Crystal  Symmetry  Case  Method  Remark  Result  experiment
zinc blende indium(III) antimonide  -  -  DFT-PBEsol  -  Voigt–Reuss–Hill shear modulus 20.95 GPa; E_Hill 54.18 GPa; C11 62.11 GPa; C12 34.29 GPa; C44 27.58 GPa; Poisson's ratio νH in the Hill approximation 0.293  shear modulus = 23 GPa (isotropic average), Young's modulus = 61.9 GPa (zincblende, isotropic polycrystal average), C11 = 67.2 GPa (ZnS type, single crystal, adiabatic), C12 = 36.45 GPa (single crystal, 300 K), C44 = 30.2 GPa (ZnS type, single crystal, adiabatic), Poisson's ratio = 0.298 (isotropic average of measured elastic constants)
trigonal Ge₃Pb  P3m1, trigonal  -  DFT (LDA)  -  volume 26.1 Å³/atom  -
tetragonal silicon dioxide (SiO₂)  I4₁/amd, tetragonal  -  DFT (LDA)  -  total energy with respect to the C2/c structure 7.94 meV per atom  -
tetragonal cesium tetrabromopalladate (Cs₂PdBr₄)  P4/mmm, tetragonal  -  PET-OMAD-S (machine-learned potential)  -  volume 40.6 Å³/atom  -
antiferroelectric orthorhombic lead hafnium oxide  -  +1% [010] uniaxial strain, lateral dimensions fixed  DFT-PBE  -  average electron effective mass 0.35 m_0  -
BiSbTe₃  -  2D form  GLLB-SC  -  calculated band gap 1.42 eV  -
tetragonal AgCl₂Li  P4/mmm, tetragonal  -  DFT-PBEsol  -  bulk modulus B 48 GPa  -
CaCN2  R-3m  +2.4% uniaxial strain along [11-20], other dimensions held  DFT-PBE  -  static relative permittivity 8.8  -
tetragonal ordered PbS₀.₅Se₀.₅  P4/mmm, tetragonal  +3% [001] uniaxial strain, lateral dimensions fixed  BLYP  without LO-TO splitting  maximum zone-center phonon frequency (no LO-TO splitting) 81 cm-1  -
VTa2NbO8  Cmmm  -3% biaxial strain in the (010) plane  DFT-PBEsol  -  maximum distance from Ta to its first-shell neighbors 2.061 Å; εzz (z normal to the (010) plane) 1.408 %  -
tetragonal O₆PbSnSrTi  I-4, tetragonal  +1.5% biaxial strain parallel to (100)  DFT (LDA)  -  volume 12.4 Å³/atom  -
hexagonal gallium(III) nitride  -  +3% (0001) biaxial strain, out-of-plane dimension fixed  DFT-PBE  -  orientationally averaged effective hole mass (harmonic average) 0.310 m_0; energy relative to the unstrained structure 26.18 meV per atom; mean in-plane stress σ∥ (positive = tensile) 11.23 GPa  unstrained GaN (hexagonal, P63mc): hole mass = 0.6 m_e (298 K)
tetragonal ordered InP₀.₂₅As₀.₇₅  I-42m, tetragonal  -  PBE+D3(BJ)  without LO-TO splitting  maximum zone-center phonon frequency (no LO-TO splitting) 303 cm-1  -
monoclinic ordered PtGe₀.₅Si₀.₅  P2₁/m, monoclinic  -  PET-OMat-S (machine-learned potential)  without LO-TO splitting  maximum zone-center phonon frequency (no LO-TO splitting) 375 cm-1  -
orthorhombic AsB₄NP₂  Amm2, orthorhombic  at a pressure of 12 GPa  DFT (r2SCAN)  doubtful: so small a gap may close between the k-points  calculated band gap 0.09 eV  -
PtNiGeSi  Pm  at 10 GPa  DFT-PBE  -  volume 13.8 Å³/atom  -
monoclinic GeN₈Si₂Sn₃  Pm, monoclinic  +2% (001) biaxial strain, out-of-plane dimension fixed  DFT-PBE  doubtful  orientationally averaged effective hole mass (harmonic average) 2.068 m_0  -
monoclinic Li₄Mn₃O₈Sc  C2/m, monoclinic  -  DFT (r2SCAN)  -  total magnetic moment per atom 0.25 Bohr magnetons per atom  -
Bi₂STe₂  -  2D form  DFT (r2SCAN)  without LO-TO splitting  maximum zone-center phonon frequency (no LO-TO splitting) 228 cm-1  -
orthorhombic AlAs₃Ga₂  Imm2, orthorhombic  -  DFT-PBEsol  -  volume 23.1 Å³/atom  -
trigonal CGe₂Pb₃  P3m1, trigonal  -  DFT-PBE  -  C33 80.56 GPa; C44 18.49 GPa  -
orthorhombic silver(I) sulfide (Ag₂S)  Cmcm, orthorhombic  +1.2% biaxial strain parallel to (100)  DFT-PBE  -  energy relative to the unstrained structure 0.814 meV per atom; mean in-plane stress σ∥ (positive = tensile) 0.437 GPa  -
hexagonal ordered Hg₀.₅Zn₀.₅Se  P6₃mc, hexagonal  -  DFT (r2SCAN)  -  C33 102.9 GPa; C44 17.63 GPa; Poisson's ratio νH in the Hill approximation 0.343; longitudinal sound velocity vl (polycrystalline) 3.474 km/s; aggregate shear-wave velocity VS 1.699 km/s; Debye characteristic temperature from elastic data 191.9 K  -
trigonal Cd₂Sb₂Sr  P-3m1, trigonal  -  DFT-PBE  -  electronic density of states near the Fermi level (within about 0.2 eV) 0.031 states/eV per atom  -
orthorhombic Al₃As₂InP₂  Pmm2, orthorhombic  -  DFT-PBE  -  volume 23.5 Å³/atom  -
orthorhombic HgPbSeTe  Pmm2, orthorhombic  -  rSCAN  doubtful: it includes the strain energy of another functional's geometry  E_f -0.26 eV per atom  -
monoclinic MgO₂Sn  P2₁/m, monoclinic  -  DFT (LDA)  -  calculated minimum direct band gap 2.185 eV  -
KAlNb2O6  I-42m  -  SevenNet-0 (machine-learned potential)  -  volume 12.1 Å³/atom  -
GeSi4  C2/m  -  DFT-PBEsol  -  lattice constant a 12.84 Å; unit-cell edge length b 3.874 Å; cell parameter along the c axis 9.483 Å; mass per unit volume 2.993 g cm⁻³; average nearest-neighbour interatomic distance 2.358 Å; angle between the a and c axes of the conventional cell 119.5 degrees  -
tetragonal GeN₄Si₂Zn  I-4, tetragonal  -  DFT-PBEsol  -  volume 11.2 Å³/atom  -
body-centered cubic molybdenum  -  at a pressure of 10 GPa  DFT-PBE  -  lattice constant a 3.122 Å; mass per unit volume 10.48 g cm⁻³; average nearest-neighbour interatomic distance 2.703 Å; min. Mo–1NN distance 2.703 Å; maximum distance from Mo to its first-shell neighbors 2.703 Å; ΔV/V -3.529 %  Mo (Im-3m) at ambient pressure: a = 3.15 Å, density = 10.22 g/cm³ (at STP)
costibite CoSbS  Pmn21  -  optB88-vdW  -  calculated band gap 0.00 eV  CoSbS (Pbca): band gap = 0.69 eV (thermal gap from high-temperature resistivity, Arrhenius fit of resistivity)